Computed values

Task: estimate the PBEsol+DMFT result for trigonal CaTiSeO6 in No. 163.
Answer: computed E_gap 3.83 eV

Task: estimate the PET-OMat-S (machine-learned potential) result for orthorhombic Cr3Co13 in No. 38.
Answer: volume per atom 10.8 Å^3/atom

Q: What does PBEsol+DMFT give for hexagonal FeCoPt2Ni2 in No. 187 (at a pressure of 4 GPa)?
A: The largest screened d-shell local moment in the paramagnetic phase is 2.615 μB and the max. instantaneous d moment is 2.817 μB.

Q: What does TM give for tetragonal Y2Rh5P2 in No. 123 (remark: doubtful: it includes the strain energy of another functional's geometry)?
A: The enthalpy of formation is -0.99 eV/atom.

Task: estimate the HSE06 hybrid DFT result for cubic CmPt2 in No. 227 (at a pressure of 6 GPa).
Answer: total magnetic moment per atom 2.37 μB per atom

Q: What does DFT (PBEsol) give for triclinic ZnAl2S2TeSe in No. 1 (with the lattice vectors of ZnGa2S2TeSe)?
A: The computed lowest direct band-gap energy E_dir is 2.129 eV.

Q: What does r2SCAN meta-GGA give for monoclinic PdAuAg2Sn6 in No. 3?
A: The N(E) within ~0.2 eV of EF is 0.377 states/eV per atom.

Measurements on BiTe (P-3m1) find a volume of 33.89 Å³/atom (diffraction).
Q: What does MS1 give for tetragonal BiTe in No. 123?
A: The volume per atom is 32.8 Å^3/atom.

Q: What does HSE06 hybrid DFT give for LiAgB2S4 in I-4 (+2.25% shear strain between [110] and [001])?
A: The conduction-band effective mass is 0.42 mₑ.

Task: estimate the MACE-MPA-0 (machine-learned potential) result for rhombohedral PbMg4SSe4 in No. 160.
Answer: bulk modulus B0 59 GPa

Task: estimate the r2SCAN meta-GGA result for monoclinic CaTl2I4 in No. 12.
Answer: volume per atom 42.4 Å^3/atom

Q: What does HSE06 hybrid DFT give for tetragonal Mg2Zn2SSe3 in No. 113?
A: The computed E_gap is 3.09 eV.

Q: What does r2SCAN meta-GGA give for NbMnAs in P-62m (remark: not the ground state; doubtful)?
A: The bulk modulus B0 is 136 GPa.

Task: estimate the r2SCAN meta-GGA result for orthorhombic MoRu4Al3 in No. 65 (Cmmm-type order, 33% pairs of dissimilar atoms).
Answer: N(E) within ~0.4 eV of EF 0.379 states/eV per atom and ΔE relative to the I4/mmm configuration 14.76 meV/atom

Task: estimate the LDA (VWN) result for Co2PtNi3 in R-3m.
Answer: total magnetic moment per atom 0.92 μB per atom

Q: What does DFT (PBEsol) give for Sr2NiPtO6 in P-3m1?
A: The enthalpy of formation is -1.68 eV/atom.

Task: estimate the LDA (VWN) result for hexagonal SnTe2 in No. 186.
Answer: N(E) within ~0.2 eV of EF 0.522 states/eV per atom

Q: What does r2SCAN meta-GGA give for orthorhombic Ba2SrTi3O9 in No. 38 ((010) biaxial strain, ε∥ = -4.5%, ε⊥ = 0)?
A: The conduction-band effective mass is 0.57 mₑ.

Task: estimate the HSE06 hybrid DFT result for monoclinic In2Al3N5 in No. 12 (biaxially strained by -1% in the (001) plane).
Answer: computed E_gap 3.29 eV

Measurements on Si (Fd-3m) find a Poisson's ratio of 0.279, a transverse speed of sound of 5.39 km/s (single crystal) and a Debye temperature of 640 K. Measurements on Si (cubic, Fd-3m) find a longitudinal speed of sound of 8.98 km/s (0 K).
Task: estimate the r2SCAN meta-GGA result for simple cubic Si.
Answer: isotropic Poisson ratio (VRH) 0.370, speed of sound (longitudinal, polycrystalline) 7.003 km/s, polycrystalline transverse sound velocity 3.184 km/s and elastic Debye temperature θD 422.6 K

Task: estimate the DFT (PBEsol) result for rhombohedral Ca3Ni2O6 in No. 167.
Answer: enthalpy of formation -2.08 eV/atom

Task: estimate the SCAN+rVV10 result for monoclinic YAgTeSe in No. 10.
Answer: enthalpy of formation -1.18 eV/atom

Q: What does EAM (force field) give for Pd8Ag3 in C2/m (remark: without LO-TO splitting)?
A: The highest Γ-point phonon frequency is 199 cm^-1.

Task: estimate the r2SCAN+D3(BJ) result for triclinic C10H14MgN4O8 in No. 2 (at a pressure of 1 GPa) (remark: doubtful).
Answer: conduction-band effective mass 2.60 mₑ

Q: What does HSE06+D3(BJ) give for orthorhombic GeCl2F2 in No. 43?
A: The computed E_gap is 6.17 eV.

Task: estimate the r2SCAN meta-GGA result for monoclinic Cu2Te2Se in No. 12.
Answer: N(E) within ~0.2 eV of EF 0.529 states/eV per atom

Q: What does DFT (PBEsol) give for orthorhombic Ru3Zn in No. 44?
A: The mass density is 11.39 g/cm^3, the average distance from each atom to its closest neighbor is 2.580 Å, the length of lattice vector a is 2.703 Å, the unit-cell edge length b is 8.648 Å, the unit cell dimension c is 4.597 Å and the mean distance d_avg of the 12 nearest atoms from the Ru site is 2.666 Å.

Task: estimate the SevenNet-0 (machine-learned potential) result for CaCr7O12 in Im-3.
Answer: softest optical mode frequency at q = 0 (negative if unstable) -176.4 cm^-1

Q: What does SOGGA give for antiperovskite Ti3InN (biaxially strained by +2% in the (001) plane)?
A: The strain-induced change in total energy is 4.157 meV/atom and the average in-plane stress (σxx + σyy)/2 (tensile > 0) is 3.375 GPa.

Q: What does r2SCAN meta-GGA give for NiO2 in I41/amd (remark: doubtful: it includes the strain energy of another functional's geometry)?
A: The relative energy vs. the P-3m1 polymorph is 238.0 meV/atom.

Task: estimate the r2SCAN meta-GGA result for NiTlS in C2/m.
Answer: mass density 7.745 g/cm^3, average distance from each atom to its closest neighbor 2.378 Å, length of lattice vector a 13.19 Å, unit-cell edge length b 3.383 Å, unit cell dimension c 5.673 Å and ∠(a, c) of the conventional cell 90.74 degrees

Task: estimate the r2SCAN meta-GGA result for rhombohedral CaCrF6 in No. 148.
Answer: computed E_gap 0.72 eV